Computed values

Task: estimate the Boltzmann equation in r2SCAN result for orthorhombic PbZnO2 in Ima2, No. 46.
Answer: ratio of largest to smallest principal lattice thermal conductivity at 300 K from the phonon Boltzmann equation at the r²SCAN level 1.35, lattice thermal conductivity along the least conductive direction at 300 K (BTE, r2SCAN) 1.70 W/mK, mode-averaged phonon linewidth normalized by frequency at 300 K with the r2SCAN meta-GGA 6.7 % and lattice thermal conductivity (κxx + κyy + κzz)/3 at 300 K (r2SCAN, BTE) 1.97 W/mK

Task: estimate the r2SCAN result for rhombohedral MgSn6O12 in R-3, No. 148.
Answer: polarised reflectance contrast ΔR at 633 nm 2 points, mean imaginary relative permittivity ε″ due to interband transitions in the 800–2500 nm range 2.4, average 700–1350 nm optical absorption per particle volume for a small spherical nanoparticle in water 30.9 μm² per μm³ and average 400–700 nm optical absorption per particle volume for a small spherical nanoparticle in water 2.9 μm² per μm³

Task: estimate the RPBE result for cubic LiAg3 in Pm-3m, No. 221 (compare: elements).
Answer: volume V from the Hammer–Hansen–Nørskov functional (RPBE) 17.92 Å³ per atom and energy of formation E_f at the RPBE level -0.143 eV atom⁻¹

Task: estimate the HSE06 result for monoclinic BS in C2/m, No. 12.
Answer: calculated bandgap 2.63 eV
In experiments on BS (rhombohedral (r-BS), R-3m), the optical gap is 3.1 eV (powder, absorption onset at 400 nm, p-type, UV-vis absorption).

Task: estimate the HSE06 result for cubic Lu3InO6 in Ia-3, No. 206.
Answer: calculated bandgap 3.96 eV

Q: What does r2SCAN give for cubic Ta2MoFe in Fm-3m, No. 225?
A: The bulk modulus is 220 GPa.

Q: What does r2SCAN+U give for cubic Ag3VO4 in P-43n, No. 218?
A: The crystal density is 6.41 g/cm3 and the signed distance to the hull of all other phases (positive above) is 32 meV/atom.

Task: estimate the r2SCAN, with HSE06's ε∞ result for triclinic CuWMoO7 in P-1, No. 2.
Answer: wavenumber of the highest vibrational mode at the Brillouin zone center with TO–LO splitting 1021 1/cm and maximum principal refractive index n_max 2.31

Task: estimate the Meep, on r2SCAN result for MoPt2-type WPt2.
Answer: polarization extinction ratio (PER) of the wire grid at 365 nm 42.0 dB and optical transmission through the wire-grid polarizer (WGP) at 365 nm 66 %

Task: estimate the r2SCAN+rVV10 result for monoclinic SiP4SeCl2 in P21/c, No. 14.
Answer: cell volume per atom 26.1 Å³ per atom

Task: estimate the r2SCAN+rVV10 result for RbNaIn2Te4 in P4/mcc.
Answer: formation energy -0.81 eV atom⁻¹

Q: What does r2SCAN give for tetragonal Co4Ni4Pt in I4/mmm, No. 139?
A: The cell volume per atom is 11.2 Å³ per atom.

Task: estimate the r2SCAN result for orthorhombic RuSi in Pnma, No. 62.
Answer: bulk modulus 238 GPa

Q: What does r2SCAN+rVV10 give for trigonal ZnBe2Se3 in P3m1, No. 156?
A: The elastic shear modulus is 44 GPa and the Young's modulus is 110 GPa.

Q: What does an independent-particle absorption spectrum (r2SCAN, shifted to HSE06's gap) give for CrTiTaO6 in P42nm (gap: HSE06, wavelength: 193, thickness: 500)?
A: The calculated blueshift of the optical absorption onset from the electronic band gap is 0.23 eV, the index of refraction at 193 nm is 2.41 and the optical anisotropy Δn (193 nm) is 0.218.

Task: estimate the PBEsol result for tetragonal Mg4Pt2H in I-42m, No. 121.
Answer: magnetic moment per atom 0.00 μB per atom

Q: What does r2SCAN+rVV10 give for hexagonal Cd3Sn in P63/mmc, No. 194?
A: The magnetic moment per atom is 0.00 μB per atom.

Q: What does r2SCAN+rVV10 give for rocksalt YSb in Fm-3m, No. 225?
A: The magnetic moment per atom is 0.00 μB per atom.

Q: What does r2SCAN give for tetragonal Pb15Ti16SnO48 in P4mm, No. 99?
A: The crystal density is 7.44 g/cm3, the signed distance to the hull of all other phases (positive above) is 7 meV/atom and the cohesion energy is 5.75 eV atom⁻¹.

Q: What does r2SCAN+rVV10 give for cubic Mg3VS4 in Pm-3m, No. 221 (temperature: 300) (remark: without scattering by spins)?
A: The LTC in the direction of easiest heat flow at 300 K from the phonon Boltzmann equation at the r2SCAN level is 22.06 W/mK, the average LTC at 300 K excluding isotope scattering, from r2SCAN Boltzmann transport calculations is 22.81 W/mK, the lattice thermal conductivity along the a axis at 300 K from the Boltzmann transport equation with r2SCAN is 22.06 W/mK, the lattice thermal cond. κ_latt ∥ b (T = 300 K, r2SCAN, Boltzmann eq.) is 22.06 W/mK and the c-axis lattice thermal conductivity at 300 K from the Boltzmann transport equation with r2SCAN is 22.06 W/mK.

Task: estimate the r2SCAN result for the (001) facet of orthorhombic K5Te in Pmmn, No. 59.
Answer: workfunction 1.90 eV

Task: estimate the r2SCAN result for the (102) facet of tetragonal VMn7Co4Zn2Ga2 in P-42m, No. 111.
Answer: γ_surf 2.07 J/m²

Task: estimate the r2SCAN+rVV10 result for trigonal Mg3Si2O5(OH)4 in P31m, No. 157.
Answer: calculated bandgap 4.98 eV

Q: What does r2SCAN+rVV10 give for hexagonal BaNbO3 in P63/mmc, No. 194?
A: The cell volume per atom is 14.0 Å³ per atom.
In the lab, BaNbO3 (Pm-3m) shows a volume of 13.18 Å³/atom (diffraction).